DFT results

tetragonal zircon BVO (I4_1/amd, no. 141), +0.8% uniaxial strain parallel to [100] by MACE-MPA-0 (machine-learned potential) -> volume per atom 14.9 Å³ per atom; vs measured: unstrained BiVO4 (I41/amd): volume = 14.63 Å³/atom (diffraction)
MgZr2Zn (P4mm, no. 99) by HSE06 -> volume per atom 20.8 Å³ per atom
CsNa2Bi (Pmmn, no. 59), -0.5% uniaxial strain parallel to [010] by MACE-MPA-0 (machine-learned potential) -> volume per atom 41.4 Å³ per atom
Li2PbSe2 (P-3m1) by PET-OMAD-S (machine-learned potential) -> volume per atom 22.3 Å³ per atom